Calculated properties

According to r2SCANh, Ba7 Bi3 K1 Se3 (R3) has an atomic volume of 40 Å³ per atom.

At the HSE level, Cu11 Ga1 O16 Rb1 Sr3 (Cm) shows an atomic volume of 14 Å³ per atom.

At the r2SCAN+U level, Mn1 O4 Ti1 (P42/m) shows an atomic volume of 12 Å³ per atom.

At the r2SCAN+U level, O48 Ti21 W2 (Pmm2) shows an atomic volume of 11 Å³ per atom.

According to r²SCAN, NiCu3Al4 (R-3m) has an atomic volume of 13 Å³ per atom.

According to r2SCAN+rVV10, Ga1 Li1 S8 Se2 Zn8 (P2/m) has an atomic volume of 20 Å³ per atom.

According to r²SCAN, Ba2 Cu1 Pd10 S2 Sb12 Sc12 (Pmm2) has an atomic volume of 23 Å³ per atom.

At the r²SCAN level, Ca3 Cd1 O8 (P2) shows an atomic volume of 12 Å³ per atom.

At the r2SCAN+rVV10 level, Ca4 Cu1 I12 Na1 Rb2 (C2/m) shows an atomic volume of 42 Å³ per atom.

According to r²SCAN, Hf1 N1 Nb1 O3 (P-1) has an atomic volume of 11 Å³ per atom.

According to r²SCAN, BaNb2O6 (P4) has an atomic volume of 14 Å³ per atom. Experimentally, BaNb2O6 (P21/c) has a volume of 13.86 Å³/atom (diffraction).

According to r2SCAN+rVV10, Ga2 Mg1 Te4 (R-3m) has an atomic volume of 31 Å³ per atom.